* La4O4NF (No. 10): DFT-HSE06 calculated minimum direct band gap 3.40 eV, calculated band gap including spin-orbit coupling 3.14 eV
* C3S2 (Cmce): DFT-HSE06 calculated minimum direct band gap 2.56 eV
* GdVO4 (Ia-3d): DFT-HSE06 calculated minimum direct band gap 4.08 eV
* K3Sc3Po2Se4 (No. 12): DFT-HSE06 calculated minimum direct band gap 2.42 eV, calculated band gap including spin-orbit coupling 1.37 eV
* NaLiSiB3 (P-3m1): DFT-HSE06 calculated minimum direct band gap 2.27 eV
* graphitic ZnO: DFT-HSE06 calculated minimum direct band gap 2.81 eV [observed: ZnO (P63mc): band gap = 3.2 eV (300 K)]
* NaLiCdSnS4 (No. 13): HSE06+D3 calculated minimum direct band gap 2.27 eV, calculated band gap including spin-orbit coupling 2.27 eV, calculated density 4.31 g cm⁻³, energy relative to the most stable decomposition products 11 meV per atom
* BaLaAlTiO6 (No. 47): DFT-HSE06 calculated minimum direct band gap 3.80 eV, calculated band gap including spin-orbit coupling 3.78 eV
* Zr5Ge3O16 (No. 82): DFT-HSE06 calculated minimum direct band gap 5.78 eV
* γ′-V2O5: DFT-HSE06 calculated minimum direct band gap 3.33 eV [observed: V2O5 (Pmmn): smallest direct gap = 2.3 eV (powder, diffuse reflectance)]
* LaBiO4 (No. 14): DFT-HSE06 calculated minimum direct band gap 2.20 eV
* Cu3VO4 (No. 121): r2SCANh calculated minimum direct band gap 1.48 eV, calculated density 5.51 g cm⁻³, energy relative to the most stable decomposition products 60 meV per atom [observed: optical gap = 1.17 eV (roughly, at an unstated temperature, by diffuse reflectance, on a powder)]
* ZnIn2GeN4 (P-4): DFT-HSE06 calculated minimum direct band gap 1.13 eV, calculated band gap including spin-orbit coupling 1.13 eV
* Sc2Mo3O12 (R-3c): DFT-HSE06 calculated minimum direct band gap 5.18 eV, calculated band gap including spin-orbit coupling 5.10 eV
* ZnIn2SnN4 (No. 7): DFT-HSE06 calculated minimum direct band gap 1.01 eV, calculated band gap including spin-orbit coupling 1.01 eV
* Zn6PtO8 (C2/m): DFT-HSE06 calculated minimum direct band gap 2.91 eV, calculated band gap including spin-orbit coupling 2.70 eV, calculated density 6.60 g cm⁻³, energy relative to the most stable decomposition products 49 meV per atom
* Mg10Ni5Sc4O21 (No. 12): DFT-HSE06 calculated minimum direct band gap 5.18 eV, calculated density 4.37 g cm⁻³, energy relative to the most stable decomposition products 55 meV per atom
* TlIn2(BO3)3 (P-3c1): r2SCAN+rVV10 calculated minimum direct band gap 3.05 eV
* trirutile Al2TeO6: DFT-HSE06 calculated minimum direct band gap 4.24 eV
* CuZnAlTe3 (Cm): r2SCAN+rVV10 calculated minimum direct band gap 1.28 eV
* Li2LaAlTe4 (I-42m): DFT-HSE06 calculated minimum direct band gap 1.68 eV, calculated band gap including spin-orbit coupling 1.59 eV
* Tl2CaTe2 (R-3m): DFT-HSE06 calculated minimum direct band gap 1.67 eV, calculated band gap including spin-orbit coupling 0.83 eV
* ordered In0.5Al0.5Sb (No. 26): DFT-HSE06 calculated minimum direct band gap 1.16 eV, calculated band gap including spin-orbit coupling 0.94 eV
* bixbyite La2O3: DFT-HSE06 calculated minimum direct band gap 5.09 eV [observed: La2O3 (C-form, Ia-3): optical gap = 5.6 eV (film, onset of strong absorption, UV absorption edge)]